Computed values

* GaEr3S6 (space group Pnnm, no. 58): r2SCAN mass density 6.39 g/cm3, energy relative to the most stable decomposition products 45 meV per atom [experimental value: GaEr3S6 (orthorhombic, Cmc21): density = 5.83 g/cm³ (X-ray density)]
* TlCaBr3 (space group Pnma): r2SCAN+rVV10 mass density 4.93 g/cm3, energy relative to the most stable decomposition products 14 meV per atom, cohesive energy (E_coh) 3.56 eV per atom
* Ta11LiSi24 (space group C2, no. 5): PBEsol shear elastic modulus 138 GPa, elastic modulus 331 GPa
* GaInCuAgTe4 (space group I-4, no. 82): HSE06 calculated E_g (direct) 1.09 eV, calculated E_g^SOC 0.86 eV
* Ba7La16Cu4Pt4SnO40 (space group P1): r2SCAN+U (remark: the magnetic order is undecided) net magnetic moment μ 0.06 Bohr magnetons per atom
* InMgCuTe3 (space group I-42d, no. 122): r2SCAN+rVV10 bulk modulus 47 GPa
* BaGeN2 (space group Pbca, no. 61): r2SCAN ΔE_f -0.63 eV per atom
* HgAg2SiTe4 (space group I-4, no. 82): HSE06 calculated E_g (direct) 1.17 eV
* Sn3Ca9O2 (space group P-3m1, no. 164): G0W0 with spin-orbit coupling calculated E_gap 0.71 eV
* Ba8Sr7CaBi8In8O48 (space group P1): B3LYP calculated E_gap 2.06 eV
* Al16PbSr7Si16O64 (space group P-3, no. 147): r2SCAN net magnetic moment μ 0.00 Bohr magnetons per atom
* Hf12PbCa7O32 (space group Cm, no. 8): HSE06 calculated E_gap 4.82 eV
* Mo3WSe8 (space group P-6m2, no. 187): rev-vdW-DF2 mass density 7.44 g/cm3, energy relative to the most stable decomposition products 0 meV per atom
* V5Ga2C3 (space group R-3m), neutral C vacancy: r2SCAN vacancy-induced Δμ_tot 0.00 μ_B
* CdCs2Te2 (space group Ibam, no. 72): r2SCANh calculated E_g (direct) 2.96 eV, mass density 4.55 g/cm3, energy relative to the most stable decomposition products -46 meV per atom
* beta-TaON (space group P21/c, no. 14): HSE06 calculated E_gap 3.14 eV [experimental value: band gap = 2.5 eV]
* InF3 (space group Cmcm): r2SCAN mean atomic volume 17.9 Å3/atom [experimental value: InF3 (R-3c): volume = 15.19 Å³/atom (diffraction)]
* Tm3S2 (space group R-3m, no. 166): r2SCAN (remark: 4f moments left out) net magnetic moment μ 0.16 Bohr magnetons per atom
* YScO3 (space group Pnma): r2SCAN+rVV10 ΔE_f -3.92 eV per atom
* Co3Fe2Ge (space group Immm, no. 71): r2SCAN largest site-resolved magnetic moment 3.18 μ_B, J_s 1.83 T, Fermi-level spin polarization magnitude 51 %, magnetic energy difference ΔE = E_other − E_FM (lowest-energy other order) 92 meV per magnetic atom
* Cu2CeGe2 (102) surface (space group I4/mmm, no. 139): r2SCAN E_vac − E_F 3.42 eV
* Pd2LaLi (space group Pmmn, no. 59): r2SCAN mass density 7.35 g/cm3, energy relative to the most stable decomposition products 45 meV per atom, cohesive energy (E_coh) 4.07 eV per atom, DOS(E_F) 0.33 per eV per atom
* Al5Pd2Ac (001) surface (space group Immm, no. 71): r2SCAN surface formation energy 1.41 J/m^2
* CdGeN2 (space group Pna21, no. 33): HSE06 calculated E_gap 2.31 eV